First-principles data

compound & space group & system & theory & theoretical band-gap energy [eV] & observed \\
\hline
orthorhombic Ti₃Se & Cmcm & - & DFT-LDA & 0.00 & - \\
triclinic Sn₃Zn₄GeN₈ & P1 & at 5 gigapascals & hybrid DFT (HSE06) & 1.89 & - \\
trigonal Al₃Ga₅P₅As₃ & P3m1 & - & rSCAN & 1.45 & - \\
orthorhombic ZnRhSr & Imma & - & HISS+SOC & 0.00 & - \\
rhombohedral GeSe & R3̄m & +3.6% [11̄00]/[112̄0] shear strain & HSEsol & 0.00 & unstrained GeSe (Pnma): band gap = 1.2 eV (optical) \\
tetragonal MoW₂Si & P4₂/mmc & with the lattice vectors of V₂MoSi & hybrid DFT (HSE06) & 0.00 & - \\
Hf2ZrMoC4 & Pmmm & on the lattice of Ti2ZrMoC4 & hybrid DFT (HSE06) & 0.00 & - \\
Be3N2 & P63/mmc & -1.2% biaxial strain in the (0001) plane & RS-DDH & 5.17 & Be3N2 (Ia-3): band gap = 3.8 eV (film, ellipsometry) \\
BaTaO3 & P4/mmm & - & DFT (PBEsol) & 0.00 & - \\
trigonal PbCsO₆I & P312 & at 20 gigapascals & DFT-LDA & 1.13 & - \\
monoclinic Be₄Li₂NaKSb₂P₂ & Cm & - & mBEEF & 0.33 & - \\
double perovskite NbAlSr₂O₆ & - & - & HLE17 & 3.19 & - \\
orthorhombic NaHCl₂ & Pnnm & - & hybrid DFT (HSE06) & 7.01 & - \\
tetragonal Mn₂Sr₂OTe₂F₂ & I4/mmm & -1.5% strain along [110], no Poisson relaxation & sX-LDA & 2.78 & - \\
hexagonal RbBrF₂ & P6₃/mmc & (0001) in-plane biaxial strain of -1% & hybrid DFT (HSE06) & 4.57 & - \\
monoclinic Pb₃SrO₄ & Pm & - & hybrid DFT (HSE06) & 2.70 & - \\